Simulation summary

We ran r2SCAN+D3(BJ) on a neutral S antisite on the W site (SW) in TaWS$_{2}$Se$_{2}$ (P3m1, No. 156) (24-atom simulation cell, with respect to the elemental phases) and found that its defect formation enthalpy ΔH$_{f}$ is 5.7 eV.

When TaRh$_{2}$ (001) (Cmcm, No. 63) (9.7 Å thick film) is calculated with MACE-MPA-0 (machine-learned potential), the surface energy is 2.3 J m-2.

We ran r2SCAN meta-GGA on YScSi (100) (I4/mmm, No. 139) (8.3 Å thick film) and found that its ⟨d$_{NN}$⟩ is 2.852 Å, its distance between the top and bottom atomic planes of the slab is 6.962 Å and its shortest interatomic contact is 2.712 Å.

When CsK3Cu2P2 (Pm) is calculated with HSE06 hybrid DFT, the calculated largest energy gap near the Fermi level is 1.665 eV and the calculated occupied-unoccupied gap is 1.665 eV.

When a thin film exposing the (100) face of Sc$_{4}$Ga$_{2}$O (approximately 8 Å thick, indexed in the ordered unit cell, with Lu on the outermost Sc sites) is calculated with DFT (PBEsol), the ⟨d$_{NN}$⟩ is 2.403 Å, the geometric thickness (center to center of the outermost atoms) is 7.071 Å and the first-neighbor distance from a substitutional site to the film's host atoms is 2.121 Å.

When the (11-20) surface of GaAl3P3As (P3m1) (3.9 Å film) is calculated with DFT (PBEsol), the valence band maximum below the vacuum level is 5.9 eV.

When Sn5CdTe5Se (Cm) is calculated with HSE06 hybrid DFT (remark: doubtful: it includes the strain energy of another functional's geometry), the ΔH$_{mix}$ relative to Sn$_{5}$CdSe$_{6}$ (C2/m) and Sn$_{5}$CdTe$_{6}$ (C2/m) is 3.484 meV atom⁻¹.

When the (001) face of sanguite (potassium trichlorocuprate(II)) (8.6 Å thick film) is calculated with DFT (PBEsol) (remark: not the ground state), the surface energy is 0.3 J m-2.

We ran MACE-MPA-0 (machine-learned potential) on LaTiGe (P4/nmm) and found that its ΔH$_{f}$ is -0.6 eV/atom.

When Fe-site Co (CoFe) in Sr$_{3}$RuFe$_{2}$O$_{9}$ (P-3m1, No. 164) (1-in-6 replacement) is calculated with DFT (PBEsol), the D(E) averaged from about 0.4 eV below to about 0.4 eV above E$_{F}$ is 0.424 states/eV per atom, the spin polarization P close to the Fermi level is 22.47 %, the net spin magnetic moment per cell is 27.39 μB and the maximum local spin moment is 2.909 μB.

We ran r2SCAN meta-GGA on CrRh$_{2}$ (001) (I4$_{1}$/amd, No. 141) (16.9 Å thick film) (remark: doubtful) and found that its D(E) averaged from about 0.2 eV below to about 0.2 eV above E$_{F}$ is 0.972 states/eV per atom, its spin polarization P close to the Fermi level is 39.72 % and its maximum local spin moment is 3.393 μB.

We ran SevenNet-0 (machine-learned potential) on CaAu5Ge2 (Immm) and found that its ΔH$_{f}$ is -0.3 eV/atom.

We ran DFT (PBEsol) on the (11-20) facet of KLi2AsBr6 (R-3) (13.4 Å film) and found that its valence band maximum below the vacuum level is 6.7 eV.

In experiments on GeCu2O4 (I41/amd), the ordered moment is 0.89 μB (for Cu, 2 K, neutron powder diffraction). When spinel GeCu$_{2}$O$_{4}$ is calculated with DFT-LDA, the maximum local spin moment is 0.456 μB.

We ran PET-OMat-S (machine-learned potential) on Cu$_{2}$HgSiSeTe$_{3}$ (Cm, No. 8) and found that its lowest zone-center optical phonon frequency (negative if imaginary) is 31.02 1/cm.

When a neutral Pd vacancy in Be12Pd (I4/mmm) (52-atom cell) is calculated with mTASK, the D(E) averaged from about 0.4 eV below to about 0.4 eV above E$_{F}$ is 0.148 states/eV per atom.

We ran HSE06 hybrid DFT on Fe-site Pd (PdFe) (site 4 of 4) in Fe$_{13}$Ge$_{3}$ (Pm-3m, No. 221) (x_Pd = 7.69%) and found that its D(E) averaged from about 0.4 eV below to about 0.4 eV above E$_{F}$ is 0.331 states/eV per atom, its spin polarization P close to the Fermi level is -26.81 %, its net spin magnetic moment per cell is 34.88 μB and its maximum local spin moment is 3.225 μB.

We ran DFT (PBEsol) on CoPt$_{3}$Ni$_{2}$ (010) (Cmmm, No. 65) (17.0 Å thick film) and found that its D(E) averaged from about 0.2 eV below to about 0.2 eV above E$_{F}$ is 1.302 states/eV per atom, its spin polarization P close to the Fermi level is -49.80 % and its maximum local spin moment is 2.087 μB.

When BaFe$_{2}$Ga$_{5}$ (C2/m, No. 12) is calculated with MGGAC, the calculated band-gap energy is 0.0 eV.

When neutral O at an interstitial site (O$_{i}$) in ordered TaSe$_{1.5}$Te$_{0.5}$ (P-6m2, No. 187) (36 atoms/cell) is calculated with r2SCAN+D3(BJ) (remark: doubtful: the cells may differ in a second way, such as a distortion that only some of them made, so their differences needn't come from the stated change), the D(E) averaged from about 0.4 eV below to about 0.4 eV above E$_{F}$ is 0.623 states/eV per atom.

When YAuCuIn (110) (F-43m, No. 216) (9.5 Å thick film) is calculated with HSE06 hybrid DFT (remark: doubtful: it includes the strain energy of another functional's geometry), the surface energy is 1.2 J m-2.

When a two-dimensional structure of Fe$_{2}$NiTe$_{2}$ (Ibam, No. 72) (1L nanosheet) is calculated with PBEsol+DMFT, the max. long-lived d moment (PM state) is 2.408 μB and the largest instantaneous d-electron local moment is 2.667 μB.

When Ca$_{3}$Mg$_{2}$In$_{3}$ (010) (Immm, No. 71) (7.4 Å thick film) is calculated with HSE12s (remark: doubtful: it includes the strain energy of another functional's geometry), the surface energy is 0.6 J m-2.

We ran BEEF-vdW on a neutral W vacancy (3-fold site) in TaNbW2C3 (R3m) (28-atom cell, from the pure elements) (remark: doubtful: it includes the strain energy of another functional's geometry) and found that its defect formation enthalpy ΔH$_{f}$ is 2.0 eV.